In2TeO6 (P321) by DFT-r2SCAN → E_f -1.6 eV atom⁻¹
ordered MgTe₀.₂₅Se₀.₇₅ (P4̄3m, no. 215) by DD-r²SCANH with spin-orbit coupling → smallest vertical gap relative to the band gap E_g, both from DD-r2SCANH 0.00 eV
GaZn₂Ag₈ (C2/m, no. 12) by DFT-r2SCAN → E_f 0.0 eV atom⁻¹
Ga₂InN₃ (Cmc2₁, no. 36), (010) facet by DFT-r2SCAN → ionization potential 5.6 eV
LiKTe (P4/nmm, no. 129) by DFT-r2SCAN → E_f -1.3 eV atom⁻¹
Ga₂BaSe₄ (Cccm, no. 66), neutral gallium vacancy (V_Ga), Ga-rich chemical potentials by r²SCAN+rVV10 → formation energy E_f 4.4 eV
OsNb₅ (Cmmm, no. 65) by DFT-r2SCAN → average volume per atom 17 Å³/atom
TiHf₅C₅ (C2/m, no. 12), helium interstitial (Heᵢ) by DFT-r2SCAN → binding energy of a single interstitial He atom -2.97 eV, change in cell volume induced by one extra helium atom 3.6 Å³, change in total magnetic moment of the cell on adding one He atom 0.00 μB
Y2ZrO5 (Pnma) by DFT-HSE06 → calculated smallest direct band-gap energy E_g,dir 4.61 eV, calculated band gap with SOC 4.61 eV
MgCu₂SiSe₄ (I4̄, no. 82), (132) facet by r²SCAN+rVV10 (remark: may be polar) → E_surf 0.7 J/m²
Ga₁₅InAs₁₂P₄ (R3m, no. 160) by r²SCANh → E_f -0.5 eV atom⁻¹
Ta₁₂Bi₃YO₃₆ (Cm, no. 8) by HSE06 with spin-orbit coupling → overall single-axis fraction of the CBM spin texture (HSE06) 92 %, valley splitting Δ_v of the valence band edge at the HSE06 level 0.000 meV, direct–fundamental bandgap difference ΔE_g in HSE06 with SOC 0.01 eV
MoCr₇Ho₈O₃₂ (I222, no. 23) by DFT-r2SCAN → average volume per atom 13 Å³/atom
BaB₂O₄ (Pbcn, no. 60) by DFT-r2SCAN → net magnetic moment μ 0.0 μB per atom
InCuLa₂S₅ (Pnma, no. 62) by DFT-r2SCAN → average volume per atom 22 Å³/atom
PaSr₂F₁₁ (Ibam, no. 72) by DFT-r2SCAN → E_f -3.5 eV atom⁻¹
ScRh7 (Fm-3m) by DFT-r2SCAN → electrical resistivity due to phonon scattering at 300 K in the direction of highest conductivity, calculated with r²SCAN 8.98 μΩ cm, maximum-to-minimum directional resistivity ratio from the r²SCAN functional 1.00, phonon-limited resistivity at 77 K from the Ziman formula (r2SCAN) 1.18 μΩ cm, r2SCAN relative temperature coefficient of the electron-phonon resistivity, d(ln ρ)/dT, at 300 K 0.369 % per K, τ_Drude (300 K, r2SCAN) 11.3 fs, unscreened plasma frequency ω_p from the r²SCAN functional 6.95 eV
FeCuAg₂O₄ (P2/m, no. 10) by r²SCAN+U → average volume per atom 12 Å³/atom
Bi₂La₄Te (I4̄2d, no. 122), (101) facet by DFT-r2SCAN → E_surf 0.8 J/m²
In3Se2S2 (C2/m), (40-1) surface by DFT-r2SCAN → electron work function 4.3 eV
Al₂Ag₂TeS₃ (C2, no. 5) by DFT-HSE06 → calculated smallest direct band-gap energy E_g,dir 2.64 eV, mass density 4.35 g/cm³, energy relative to competing phases 40 meV per atom
cubic DyH₂ by DFT-r2SCAN → average volume per atom 12 Å³/atom; vs measured: volume 11.72 Å³/atom (diffraction)
AlIn₇Sb₂₄S₄₈ (Cm, no. 8) by HSE06+D3 → average volume per atom 24 Å³/atom
linnaeite (Co₃S₄) by DFT-r2SCAN → calculated smallest direct band-gap energy E_g,dir 0.62 eV